Computed values

When AlBN₂ [P-4m2, #115] (-1% biaxial strain in the (100) plane) is calculated with GW (G0W0 from PBE), the calculated band gap is 4.38 eV. We ran r²SCAN on Ta [Im-3m] and found that its density of states within about 0.2 eV of the Fermi level is 1.267 states/eV per atom and its mean Fermi velocity is 6.118 10⁵ m/s. We ran GGA-PBE on Fe₄SnSi₃ [R3, #146] and found that its net moment is 0.50 μB/atom. When indium(II) sulfide [Fm-3m, #225] (at 1 GPa) is calculated with GGA-PBEsol, the density of states within about 0.2 eV of the Fermi level is 0.477 states/eV per atom. When Cd2SeTe [P3m1] is calculated with RPBE+D3 (remark: doubtful: it includes the strain energy of another functional's geometry), the energy relative to the P-4m2 structure is 1.41 meV/atom. When MgCdSn₂O₆ [Cm, #8] is calculated with r²SCAN, the mean electron mass is 0.25 m_e. When Cs₂YAsSe [P-6m2, #187] (+1.6% uniaxial strain along [11-20]) is calculated with PET-OMat-S (machine-learned potential) (remark: doubtful: it relaxed to a cell whose proportions differ from the given one's by over 8%; without LO-TO splitting), the top optical phonon is 221 cm-1. We ran GGA-PBEsol on GeSiO₄ [Cmmm, #65] (+3% uniaxial strain along [010]) and found that its lowest optical phonon at the zone centre (negative if imaginary) is 181.8 cm⁻¹ and its mean electronic relative permittivity is 3.945. When a 2D form of W₂MoS₅Se (-0.5% uniaxial strain along a shortest lattice vector) is calculated with GFN1-xTB (tight binding), the energy relative to the unstrained cell is 0.241 meV/atom and the uniaxial stress, positive in tension is -0.515 N/m. Experimentally, YVO3 (Pnma) has an ordered moment of 1.72 μB (for V, at 10 K, by neutron diffraction, on a single crystal). We ran r²SCAN on GdFeO3-type YVO₃ (started as P21/c) and found that its density of states within about 0.4 eV of the Fermi level is 0.341 states/eV per atom, its spin polarisation near the Fermi level is 99.99 %, its largest spin moment on one atom is 1.824 μB and its energy relative to the Pnma structure is 0.00 meV/atom. When ZrBr4 [P2/c] is calculated with r2SCAN+D3(BJ), the volume is 32.6 Å³/atom. We ran HSE06@PBE on GaAl₂N₂P [P2₁, #4] (+1% uniaxial strain along [100]) and found that its calculated smallest direct gap is 3.570 eV.